| Compound | Symmetry | Theory | Average volume per atom [Å3/atom] | observed |
|---|---|---|---|---|
| cubic strontium titanate | Pm-3m | DFT (PBEsol) | 11.8 | volume = 11.85 Å³/atom (diffraction) |